DFT results

DFT-PBEsol gives WAu4 in R-3m a lowest optical-branch frequency at the BZ center (negative for an imaginary mode) of 31.48 cm-1.
PET-OMat-S (machine-learned potential) predicts that NaBaAgSnS4 in I-4 has an elastic stiffness constant C11 of 62.16 GPa, an elastic stiffness constant C12 of 33.52 GPa, an elastic stiffness constant C13 of 25.33 GPa, an elastic stiffness constant C33 of 38.93 GPa and an elastic stiffness constant C44 of 13.42 GPa.
DFT (LDA) gives Si7C5Ge2 in R3m an E_form of 0.06 eV/atom.
PET-OMat-S (machine-learned potential) predicts that ordered Rb0.5Na2.5As in Immm (ε_biax = +0.5% in the (010) plane) has an atomic volume of 33.1 Å3/atom.
DFT-PBEsol predicts that Gd2S3-type yttrium sesquioxide in Pnma (ε_biax = +1.6% in the (001) plane) (remark: doubtful) has a harmonic mean of the directional hole effective masses of 1.227 m0.
r2SCAN-L gives lanthanum diantimonide in Cmmm (remark: doubtful: it includes the strain energy of another functional's geometry) an E_form of -0.92 eV/atom. When LaSb2 (Cmce) is measured, the formation enthalpy is -276 kJ/mol (300 K, direct-reaction isoperibol calorimetry).
DFT-HSE06 predicts that Fe3Pd4Si in I4/mmm (remark: not the ground state) has an atomic volume of 14.2 Å3/atom.
r2SCAN+rVV10 predicts that HfSn2PtS8 in P3m1 (+2.4% biaxial strain in the (0001) plane) has an atomic volume of 22.5 Å3/atom.